We ran r2SCAN meta-GGA on CaCu5-type ThFe5 and found that its V/N is 15.3 Å³/atom. In the lab, it shows a volume of 15.34 Å³/atom (diffraction).
We ran r2SCAN meta-GGA on the (110) surface of NaZnIn2(PO4)3 (space group C2/c) and found that its IP is 7.19 eV.